- Ni$_3$Si$_4$ (R-3m, no. 166), Sn at the Si position (6-fold site), 1 in 16: r2SCAN N(E) within ~0.4 eV of E$_F$ 0.297 states/eV per atom
- ordered Hf$_{0.25}$Zr$_{0.125}$Ti$_{0.625}$N (R3m, no. 160), C at the N position (site 2 of 8), 4.17% C: r2SCAN+SOC N(E) within ~0.4 eV of E$_F$ 0.371 states/eV per atom
- Ru$_2$MnTa$_3$ (P4/mmm, no. 123): r2SCAN atomic volume 15.2 Å3/atom
- In$_4$CuAu (P4/mmm, no. 123): HSE12+SOC N(E) within ~0.4 eV of E$_F$ 0.299 states/eV per atom
- Ba3SiO (Imma), neutral Ba vacancy (site 1 of 2), 30-atom cell: HSE03 (remark: doubtful: the moment doesn't fit the electron count, so bands are partly filled on this k-mesh) calculated energy separation between the highest filled and lowest empty states 0.000 eV, net μ$_{spin}$ per cell 1.25 μB, largest on-site spin moment 0.392 μB
- TiMoSi (Pnma), (001) surface, 8.0 Å film: HSE06 calculated E$_g$ 0.00 eV
- ordered YSc$_{0.5}$Ga$_{0.5}$N$_2$ (C2/m, no. 12): HSE06 calculated largest spacing between adjacent energy levels near the Fermi level 1.603 eV, calculated energy separation between the highest filled and lowest empty states 1.603 eV
- MnAlSi (Pnma), Ga substituting for Al, 1 in 8: revTPSS calculated largest spacing between adjacent energy levels near the Fermi level 0.623 eV, calculated energy separation between the highest filled and lowest empty states 0.623 eV
- zinc metasilicate (100) (Pnma, no. 62), 9.8 Å film: HLE17 E$_{vac}$ − E$_{CBM}$ 4.33 eV
- Y4SiSbTe2 (P2/m), neutral Te vacancy (site 1 of 2), 32-atom cell, from the pure elements: r2SCAN ΔE$_f$ 4.23 eV
- Sr4Au2N (I4/mmm): SevenNet-0 (machine-learned potential) elastic modulus C$_{44}$ 11.49 GPa, ν (Hill average) 0.307, polycrystalline longitudinal elastic wave velocity v$_l$ 2.902 km/s, aggregate shear-wave velocity V$_S$ 1.530 km/s, Debye characteristic temperature from elastic data 163.8 K
- Mg2CuNiGe2, (010) film, about 12 Å thick ({001} on the underlying tetragonal axes), with In for the outermost Mg: HSE06 (remark: doubtful) N(E) within ~0.2 eV of E$_F$ 0.449 states/eV per atom
- ordered SnS$_{1.8}$Se$_{0.2}$ (P3m1, no. 156), Ge at the Sn position (site 5 of 5), 1 in 15: r2SCAN+D3(BJ) calculated largest spacing between adjacent energy levels near the Fermi level 0.846 eV, calculated energy separation between the highest filled and lowest empty states 0.846 eV
- Zn$_2$CdO$_3$ (Pm, no. 6): DSH calculated largest spacing between adjacent energy levels near the Fermi level 2.407 eV, calculated energy separation between the highest filled and lowest empty states 2.407 eV
- SiSbSe$_3$ (R-3, no. 148): rev-vdW-DF2 bulk elastic modulus 28 GPa
- BeZnS2 (Pmn21), (010) surface, 14.5 Å film: WC E$_{vac}$ − E$_{CBM}$ 3.18 eV
- Pb$_2$TeO$_5$ (P-1, no. 2), neutral Te-on-Pb antisite (site 2 of 2), 32-atom cell, from the pure elements: BLYP (remark: doubtful: it includes the strain energy of another functional's geometry) ΔE$_f$ 0.17 eV
- MgAgAs-type PtLuSb: r2SCAN cell parameter a 6.492 Å; vs experiment: a = 6.468 Å (powder XRD)
- KOsF6 (R-3): vdW-DF-C09 largest on-site spin moment 1.959 μB
- ZnPdLaGe$_2$ (I-4m2, no. 119), neutral Ge vacancy defect, 25-atom cell: r2SCAN+SOC N(E) within ~0.4 eV of E$_F$ 0.367 states/eV per atom
- ZnCuLaMg (F-43m, no. 216), Ag at the Mg position, 1 in 8: r2SCAN+SOC N(E) within ~0.4 eV of E$_F$ 0.529 states/eV per atom
- SnPbS$_2$ (010) (C2/m, no. 12), 6.2 Å film: PBEsol surface energy 0.53 J/m^2
- CaIrO3 (Cmcm): PBEsol (remark: doubtful) magnetic moment 0.08 Bohr magnetons per atom; vs experiment: saturation moment per atom 0.008 μB (polycrystal, 5 K, SQUID magnetometry)
- NiCo$_2$Fe$_6$Mn$_6$ (Cm, no. 8): PBEsol density ρ 9.232 g/cc, mean nearest-neighbour distance 2.378 Å, cell parameter a 4.198 Å, cell length b 7.267 Å, c 10.02 Å, conventional unit-cell parameter β 98.09 deg
- L12 zirconium trialuminide: optB88-vdW N(E) within ~0.4 eV of E$_F$ 0.425 states/eV per atom
- ordered In$_{0.75}$Ga$_{0.25}$Te$_{0.125}$Se$_{0.875}$, Cd at the In position (site 3 of 6) in a sheet, 1 in 12: r2SCAN cell parameter a 4.030 Å, cell length b 13.97 Å, thickness between the outermost atoms 5.415 Å, mean dopant-site bond length (CN = 4) 2.727 Å, areal strain based on area per atom 1.076 %
- Al$_3$Ag$_2$Sr (P6/mmm, no. 191), Zn at the Ag position, 1 in 12: PBEsol substitution energy 0.23 eV
- Zr2Sn (I4/mmm), (100) surface, 9.3 Å film: WC (remark: doubtful: it includes the strain energy of another functional's geometry) surface energy 2.01 J/m^2
- In$_3$Co (P4$_2$/mnm, no. 136): PET-OMat-S (machine-learned potential) formation energy per atom -0.03 eV/atom
- AlNi$_2$Ti (P6$_3$/mmc, no. 194), neutral Ti vacancy defect, 32-atom cell, from the pure elements: AM05 (remark: doubtful: it includes the strain energy of another functional's geometry) ΔE$_f$ 4.13 eV
- Ga$_3$Co$_2$V (P4/mmm, no. 123): SOGGA (remark: doubtful: it includes the strain energy of another functional's geometry) formation energy per atom -0.32 eV/atom
- Hf3ZrS5Te3 (Pm), Bi substituting for Te (next to 2 Hf and 1 Zr), 1 in 6: r2SCAN+D3(BJ) substitution energy 1.51 eV